Simulation summary

Formula, Space group, Case, Method, Remark, Theoretical bandgap [eV], lab value
shcherbinaite (vanadia), -, "(100) facet, 8.8 Å film", HSEsol, -, 3.0, "bulk V2O5 (orthorhombic alpha-V2O5, Pmmn): optical gap 2.47 eV (powder, UV-Vis absorption)"
ScTi4Rh5 intermetallic, P4/mmm, "(101) facet, 11.7 Å film", HSE12s, -, 0.0, -
In2NSb, Pmc21, -, N12, -, 0.0, -
TiCr3Te8, R-3m, "sheet, 1 layer", HSE06, -, 0.0, -
Mn3Sn2 intermetallic, -, "slab model of the (10-11) surface, about 9 Å thick, with Ga for the outermost Sn", HSE06, -, 0.0, -
Zr3CN, Imm2, -, HSE06, -, 0.0, -
Ti3Ir2In3, P-62m, -, r2SCAN, -, 0.0, -
yttrium copper arsenide (YCuAs2), I4/mmm, -, HISS, -, 0.0, -
RhNi4Al5 intermetallic, P4/mmm, "(110) facet, 6.1 Å film", r2SCAN, -, 0.0, -
TaMo6, I4/mmm, "(100) surface, 7.9 Å film", HISS, -, 0.0, -
calcium lanthanum silver telluride (CaLaAgTe3), P21/m, "(110) facet, 7.7 Å film", HSE12s, -, 1.7, -
tin zirconium selenide (Sn2Zr3Se8), C2/m, "(110) facet, 20.0 Å film", r2SCAN-L, -, 0.9, -
Al5P2Sb3, R3m, -, HSE03, -, 0.8, -
calcium magnesium telluride (Ca4MgTe5), R-3m, "(11-20) facet, 6.6 Å film", PBEsol, -, 0.9, -
BaPdSn3, -, "(100) film, about 10 Å thick, with Ni for the outermost Pd", PBEsol, -, 0.0, -
SnGeTe2, R3m, -, r2SCAN+rVV10, doubtful: the gap is so narrow that the bands may be crossed or inverted, 0.1, -
scandium manganese carbide (Sc3MnC3), Cmcm, "(001) facet, 4.7 Å film", HSE06, -, 0.0, -
MnFe2Ni3 intermetallic, Amm2, "(010) facet, 5.2 Å film", HISS, -, 0.0, -
Bi2In2Sb2Te9, Cm, "sheet, 1 layer", HSE06+D3(BJ), -, 0.6, -
SrH4N2 (001) surface, I41/amd, 8.2 Å film, PBEsol+D3(BJ), -, 2.2, -
Pd7Au3, C2/m, -, v2-sregTM, -, 0.0, -
manganese tin telluride (MnSn4Te5), I4, "(110) facet, 6.9 Å film", HSE06, not the ground state, 1.3, -
WSi3C4, Cm, -, r2SCAN, -, 0.0, -
Ca8Mg2In intermetallic, Imm2, "(100) facet, 8.2 Å film", HSE03, -, 0.0, -
hafnium niobium tantalum carbide (HfNbTa6C4), Cm, -, TPSS, -, 0.0, -
In2PAs, P4/mmm, "(110) surface, 8.3 Å film", PBEsol, -, 0.0, -
TaW2Mo8 intermetallic, C2/m, "(110) facet, 4.1 Å film", HSE06, -, 0.0, -
ytterbium cobalt nickel silicide (Yb2Co3NiSi4), C222, -, HSEsol, -, 0.0, -
V3WRu2, -, "(010) film, about 13 Å thick ({110} on the underlying cubic axes), with Mn for the outermost Ru", HSE06, -, 0.0, -
Ca4O3F2 (110) surface, C2/m, 12.6 Å film, HSE03, -, 3.2, -
Ti2Rh3Cu intermetallic, -, "slab model of the (10-10) surface, about 7 Å thick ({211} on the underlying cubic axes), with Ag for the outermost Cu", HSE06, -, 0.0, -
MnNiSe3S, Cm, -, HSE06, doubtful, 0.0, -